{"compound": "MnCoNi2", "space_group": "Pmm2", "system": "-3% biaxial strain parallel to (001)", "method": "PET-OMat-S (machine-learned potential)", "volume [Å³/atom]": 10.9}
{"compound": "Ge2Sc2Te5", "space_group": "R3m", "method": "rev-vdW-DF2", "volume [Å³/atom]": 28.8}
{"compound": "wurtzite GaAs", "space_group": "P63mc", "method": "GGA-PBE", "volume [Å³/atom]": 24.0, "observed": "GaAs (F-43m): volume 22.59 Å³/atom (diffraction)"}
{"compound": "M'-type yttrium tantalate", "system": "external pressure of 10 GPa", "method": "GGA-PBE", "volume [Å³/atom]": 11.8, "observed": "YTaO4 (P2/c) at ambient pressure: volume 12.25 Å³/atom (diffraction)"}
{"compound": "TiRu2Al", "space_group": "P4/mmm", "method": "r2SCAN+D3(BJ)", "volume [Å³/atom]": 13.7}
{"compound": "Fe2PtCo", "space_group": "Cmmm", "method": "EAM (force field)", "volume [Å³/atom]": 11.9}
{"compound": "TiPtSiGe", "space_group": "Pmn21", "system": "+2% uniaxial strain along [100]", "method": "GGA-PBE", "volume [Å³/atom]": 16.2}
{"compound": "ScNbCo2Sn2", "space_group": "R3m", "method": "GGA-PBEsol", "volume [Å³/atom]": 18.0}
{"compound": "CoCuSn2", "space_group": "P-6m2", "system": "-3% uniaxial strain along [11-20]", "method": "LDA", "volume [Å³/atom]": 16.8}
{"compound": "CPb3", "space_group": "Pm", "method": "GGA-PBEsol", "volume [Å³/atom]": 28.4}
{"compound": "ordered Ga0.5Al0.5N", "space_group": "P3m1", "system": "P3m1-ordered, unlike-pair fraction 12%", "method": "GGA-PBE", "volume [Å³/atom]": 11.2}
{"compound": "PtSn4", "space_group": "Ccce", "system": "-1.2% biaxial strain parallel to (001)", "method": "LDA", "volume [Å³/atom]": 22.5, "observed": "unstrained PtSn4 (Ccce): volume 23.39 Å³/atom (diffraction)"}
{"compound": "SiO2", "space_group": "P6222", "system": "+0.5% uniaxial strain along [1-100]", "method": "non-SCC DFTB (tight binding)", "volume [Å³/atom]": 13.0, "observed": "unstrained SiO2 (P6222): volume 13.23 Å³/atom (diffraction)"}
{"compound": "ordered Ca0.5Sr0.5TiO3", "space_group": "Fm-3m", "method": "GGA-PBEsol", "volume [Å³/atom]": 11.6}
{"compound": "ordered Sn0.2Si0.3Ge0.5", "space_group": "I-4m2", "method": "GGA-PBEsol", "volume [Å³/atom]": 23.9}
{"compound": "In2LiGe", "space_group": "F-43m", "method": "GGA-PBE", "volume [Å³/atom]": 22.7}
{"compound": "InGaAl2N4", "space_group": "Cm", "method": "SevenNet-0 (machine-learned potential)", "volume [Å³/atom]": 12.2}
{"compound": "Ni2GaAs", "space_group": "Pmc21", "method": "GGA-PBE", "volume [Å³/atom]": 13.8}
{"compound": "PtPd3SiGe3", "space_group": "Pm", "system": "-1% biaxial strain in the (001) plane", "method": "PET-MAD-S 1.6 (machine-learned potential)", "volume [Å³/atom]": 15.8}
{"compound": "MoP (molybdenum phosphide)", "space_group": "P-6m2", "system": "external pressure of 10 GPa", "method": "PET-MAD-S 1.6 (machine-learned potential)", "volume [Å³/atom]": 13.8, "observed": "MoP (P-6m2) at ambient pressure: volume 14.35 Å³/atom (diffraction)"}
{"compound": "Hf3Ti2Si3", "space_group": "P63/mcm", "method": "PET-OMAD-S (machine-learned potential)", "volume [Å³/atom]": 16.7}
{"compound": "ordered Sn0.25Ge0.25Si0.5O2", "space_group": "Pm", "system": "-1% biaxial strain parallel to (001)", "method": "rigid-ion Morse (force field)", "volume [Å³/atom]": 9.4}
{"compound": "Mn5FeSn2", "space_group": "Amm2", "system": "external pressure of 5 GPa", "method": "MACE-MPA-0 (machine-learned potential)", "volume [Å³/atom]": 13.3}
{"compound": "AlBNAs", "space_group": "P-6m2", "system": "+0.5% biaxial strain parallel to (0001)", "method": "PET-OMat-S+D3(BJ) (machine-learned potential)", "volume [Å³/atom]": 15.5}
{"compound": "tetragonal BiOBr", "space_group": "P4/nmm", "system": "+1.5% uniaxial strain along [100]", "method": "optB88-vdW", "volume [Å³/atom]": 22.0, "observed": "unstrained BiOBr (P4/nmm): volume 20.64 Å³/atom (diffraction)"}
{"compound": "Zn2As2O7", "space_group": "C2/m", "system": "+2% uniaxial strain along [010]", "method": "CHGNet 0.3.0 (machine-learned potential)", "volume [Å³/atom]": 12.5, "observed": "unstrained Zn2As2O7 (C2/c): volume 12.13 Å³/atom (240 K, diffraction)"}
{"compound": "ordered Hf0.6Zr0.4N", "space_group": "R-3m", "system": "-1% biaxial strain parallel to (0001)", "method": "GGA-PBE", "volume [Å³/atom]": 11.8}
{"compound": "Ta2MoHg", "space_group": "Fm-3m", "system": "at 4 GPa", "method": "GGA-PBE", "volume [Å³/atom]": 17.7}
{"compound": "NbWCo6", "space_group": "P-6m2", "method": "MACE-MPA-0 (machine-learned potential)", "volume [Å³/atom]": 11.9}
{"compound": "ordered GeS0.25Se0.75", "space_group": "Cc", "method": "rev-vdW-DF2", "volume [Å³/atom]": 22.8}
{"compound": "MgGeN2 (magnesium germanium nitride)", "space_group": "P3m1", "method": "LDA", "volume [Å³/atom]": 11.7}
{"compound": "HfTa2NbN4", "space_group": "P-6m2", "system": "+3.6% biaxial strain parallel to (0001)", "method": "GGA-PBEsol", "volume [Å³/atom]": 11.2}